Simulation summary

| compound | symmetry | system | theory | remark | result | expt. |
|---|---|---|---|---|---|---|
| monoclinic WSeTe | C2/m, monoclinic | -1% biaxial strain in the (100) plane | rVV10 | without LO-TO splitting | highest phonon wavenumber at q = 0 (without LO–TO splitting) 277 1/cm | - |
| rhombohedral Ca2Rh3As | R-3m, rhombohedral | - | PET-OMAD-S (machine-learned potential) | - | ΔH_f -0.67 eV per atom | - |
| cubic La2AgSi | Fm-3m, cubic | - | GGA-PBEsol | - | lowest ω_opt(Γ) (< 0 if imaginary) 72.79 1/cm | - |
| CoCu2 | P-62m | - | GGA-PBEsol | - | DOS near E_F (about ±0.2 eV) 1.310 states/eV per atom; spin polarisation of the electronic states near the Fermi level -71.75 %; Voigt–Reuss–Hill shear modulus 44.34 GPa; isotropic Young's modulus in the Voigt–Reuss–Hill (VRH) scheme 123.0 GPa; single-crystal elastic constant C11 284.8 GPa; single-crystal elastic constant C12 147.8 GPa | - |
| rhombohedral WSSe | R3m, rhombohedral | +0.5% biaxial strain in the (0001) plane | HSE06+D3(BJ) | - | calculated E_gap 1.23 eV | WSSe (R3m): optical gap = 1.77 eV (film, 1 layer, 295 K, micro-photoluminescence peak) |
| trigonal germanium ditelluride | P-3m1, trigonal | - | r²SCAN | doubtful | c-axis length 5.519 angstrom | - |
| monoclinic HgBe3S2Te2 | Cm, monoclinic | - | PET-OMat-S (machine-learned potential) | - | mean atomic volume 22.7 A^3/atom | - |
| CuNi3 | Fmmm | - | GGA-PBEsol | - | net magnetization 0.37 μB per atom | - |